DFT results

C$_{3}$Hf$_{4}$O$_{2}$Zr$_{2}$ (C2) by DFT-r2SCAN -> bulk modulus 202 GPa
S$_{5}$Ta (P2$_{1}$/m) by HSE06+D3(BJ) -> calculated band gap 0.00 eV
GaSe, Bi replacing Se (BiSe) in a sheet, sublattice concentration 1/18 by DFT (LDA) (remark: doubtful) -> work function 5.48 eV
Li$_{2}$O$_{4}$Rb$_{2}$Th (C2/m), N replacing O (NO) (4-fold site), sublattice concentration 1/16 by r2SCAN+D4 (remark: doubtful: it includes the strain energy of another functional's geometry) -> substitution energy 5.35 eV
Al$_{7}$Au$_{2}$Y$_{3}$ (R-3m), Li replacing Au (LiAu), 16.7% Li-doped by DFT-r2SCAN -> lattice constant a 5.530 Å, lattice constant c 26.09 Å, mean distance from the doped site to its 6 nearest neighbours 2.693 Å, change in volume per atom -0.195 %
C3N (Cmmm), neutral C vacancy (site 1 of 2), 32-atom cell by HLE16 -> net spin moment of the cell 2.001 μB
FeCu4SeS3 (Cm) by PBEsol+DMFT -> largest lasting moment of a d shell in the paramagnet 2.823 μB, largest instantaneous moment of a d shell 3.020 μB
In$_{2}$LaMgZn (I-4m2), (100) facet, t$_{film}$ = 4.5 Å by DFT-PBEsol -> surface energy 0.95 J/m2
AsIn$_{2}$La$_{5}$ (I4/mcm) by DFT (LDA) -> density of states within about 0.4 eV of the Fermi level 0.981 states/eV per atom
BiGaSr (Pnma), (100) facet, t$_{film}$ = 12.5 Å by DFT-r2SCAN -> surface energy 0.71 J/m2
AsScY (P4/nmm), (101) facet, t$_{film}$ = 10.8 Å by HISS (remark: doubtful: it includes the strain energy of another functional's geometry) -> surface energy 1.65 J/m2
As$_{2}$Ti$_{6}$Zn (P-62m), (10-10) facet, t$_{film}$ = 5.9 Å by DFT-r2SCAN -> work function 3.91 eV
AuBaGa$_{2}$Mg (Imm2), (100) facet, t$_{film}$ = 4.5 Å by DFT-HSE06 -> work function 2.52 eV
GaSiSr (I4$_{1}$md), neutral Ga monovacancy (VGa), supercell size: 30 atoms by DFT-r2SCAN -> density of states within about 0.4 eV of the Fermi level 0.387 states/eV per atom
BaAg4Sb2 (P42/mnm), (100) surface, 4.2 Å film by DFT-HSE06 (remark: doubtful: it includes the strain energy of another functional's geometry) -> surface energy 0.62 J/m2
Ge$_{2}$MoSi$_{2}$W (Amm2), (010) facet, t$_{film}$ = 4.6 Å by PET-MAD-S 1.6 (machine-learned potential) -> surface energy 1.89 J/m2
Ti5In (Cmmm), (010) surface, 12.5 Å film by DFT-r2SCAN -> density of states within about 0.2 eV of the Fermi level 1.575 states/eV per atom
Rb2Cu2TiTe4 (C222), Cd substituting for Cu (site 2 of 2), 1 in 8 by DFT-r2SCAN -> substitution energy 0.45 eV
tetragonal InTe, Al replacing In (AlIn) (4-fold site), sublattice concentration 1/16 by DFT-r2SCAN -> calculated widest gap near the Fermi level 0.211 eV, calculated gap between filled and empty levels 0.211 eV; vs measured: undoped InTe (tetragonal TlSe-type, I4/mcm): band gap = 0.4 eV (77 K, scanning tunnelling spectroscopy)
GaAl2PSb2 (Cm), neutral Sb vacancy, 30-atom cell, from the pure elements by r2SCAN+rVV10 (remark: doubtful: it includes the strain energy of another functional's geometry) -> defect formation energy 3.40 eV
MoSe$_{8}$VW$_{2}$ (Pmm2), neutral W monovacancy (v$_{\mathrm{W}}$) (site 1 of 2), 24-atom host supercell, chemical potentials taken from the elemental phases by r2SCAN+rVV10 -> defect formation energy 5.01 eV
HfRu2Si2 (I4/mmm), Ge substituting for Si, 1 in 10 by rMS-RPBEl (remark: doubtful: it includes the strain energy of another functional's geometry) -> substitution energy 0.71 eV
MoNb$_{3}$TaW$_{3}$ (R3m), neutral Mo on the Nb site (MoNb) (next to 6 Nb and 2 W), 32-atom host supercell, chemical potentials taken from the elemental phases by DFT-HSE06 (remark: doubtful: it includes the strain energy of another functional's geometry) -> defect formation energy -0.29 eV
IrRhW (P2$_{1}$/m), (010) facet, t$_{film}$ = 4.3 Å by mBEEF (remark: doubtful: it includes the strain energy of another functional's geometry) -> surface energy 2.49 J/m2
ScBiO3 (Pnma), (100) surface, 8.8 Å film by DFT-HSE06 -> calculated smallest direct gap 3.356 eV
GeMg$_{2}$O$_{4}$ (Pbam), neutral interstitial O (O$_{\mathrm{i}}$), supercell size: 28 atoms by M05 -> calculated widest gap near the Fermi level 6.185 eV, calculated gap between filled and empty levels 6.185 eV; vs measured: GeMg2O4 (spinel, Fd-3m): optical gap = 5.1 eV (film, spectroscopic ellipsometry)
V5Au (Cmmm), (100) surface, 8.7 Å film by mBEEF -> work function 4.80 eV
CdMgO$_{4}$Zn$_{2}$ (I-4), Ga replacing Cd (GaCd), sublattice concentration 1/5 by DFT-r2SCAN -> calculated widest gap near the Fermi level 1.361 eV, calculated gap between filled and empty levels 0.000 eV
Ga$_{2}$SSe$_{2}$ (I4$_{1}$md), neutral interstitial S (S$_{\mathrm{i}}$), 50-atom host supercell, chemical potentials taken from the elemental phases by DFT-HSE06 (remark: doubtful: it includes the strain energy of another functional's geometry) -> defect formation energy 0.45 eV
CrGaMn$_{2}$ (P4/mmm), (110) facet, t$_{film}$ = 6.0 Å by DFT-PBEsol (remark: doubtful) -> calculated band gap 0.00 eV
Ag$_{2}$GaInTe$_{4}$ (I-42m), neutral Te monovacancy (VTe), 32-atom host supercell, chemical potentials taken from the elemental phases by r2SCAN+D3(BJ) -> defect formation energy 2.20 eV
Ca2YAu3 (Cmmm), (010) surface, 22.8 Å film by DFT (LDA) -> work function 3.21 eV